Computed values

At the PBEsol level, CaC2 (I4/mmm) ((001)-plane biaxial strain: +4.5%, cell clamped out of plane) (remark: without LO-TO splitting) shows a highest Γ-point phonon frequency of 1860 cm-1. Experimentally, unstrained CaC2 (I4/mmm) has a highest zone-centre phonon of 1864 cm⁻¹ (powder, Raman at room temperature).
According to PET-OMat-S (machine-learned potential), Ti2AlRuN4 (P-6m2) (remark: without LO-TO splitting) has a highest Γ-point phonon frequency of 706 cm-1.
According to MACE-MPA-0 (machine-learned potential), NbCo3 (R-3m) (remark: without LO-TO splitting) has a highest Γ-point phonon frequency of 263 cm-1.
At the HSE06 level, Ba6NiAu (P-31c) (remark: without LO-TO splitting) shows a highest Γ-point phonon frequency of 97 cm-1.
According to SevenNet-l3i5 (machine-learned potential), NaNi2Ga (P63/mmc) (remark: without LO-TO splitting) has a highest Γ-point phonon frequency of 272 cm-1.
According to MACE-MPA-0+D3(BJ) (machine-learned potential), C6H3F5O3Se (P-1) (at 0.5 GPa) (remark: without LO-TO splitting) has a highest Γ-point phonon frequency of 3128 cm-1.
At the HSE06+D3(BJ) level, C7H3F2N (P21/m) (remark: without LO-TO splitting) shows a highest Γ-point phonon frequency of 3255 cm-1.
At the SevenNet-0 (machine-learned potential) level, Nb2WHfO8 (Cmmm) (remark: doubtful: it relaxed to a cell whose proportions differ from the given one's by over 8%; without LO-TO splitting) shows a highest Γ-point phonon frequency of 625 cm-1.
At the HSE06 level, Rh3IrAl4 (P4/mmm) (remark: without LO-TO splitting) shows a highest Γ-point phonon frequency of 440 cm-1.
According to SevenNet-0 (machine-learned potential), Sr3ScPt4 (P4/mmm) (remark: without LO-TO splitting) has a highest Γ-point phonon frequency of 189 cm-1.
According to PET-OMat-S (machine-learned potential), FeMo4CoAl6 (Amm2) (remark: without LO-TO splitting) has a highest Γ-point phonon frequency of 413 cm-1.
At the PBEsol level, IrNi8 (I4/mmm) (remark: without LO-TO splitting) shows a highest Γ-point phonon frequency of 287 cm-1.
According to GFN1-xTB (tight binding), Ag5FBr4 (I4/mmm) (remark: without LO-TO splitting) has a highest Γ-point phonon frequency of 251 cm-1.
According to PBEsol, CaCu2Te2 (P-3m1) (remark: without LO-TO splitting) has a highest Γ-point phonon frequency of 193 cm-1.
According to MACE-MPA-0 (machine-learned potential), Zr2TiWSi4 (Pm) (remark: without LO-TO splitting) has a highest Γ-point phonon frequency of 381 cm-1.
At the GFN1-xTB (tight binding) level, B6NP4As (P3m1) (remark: without LO-TO splitting) shows a highest Γ-point phonon frequency of 902 cm-1.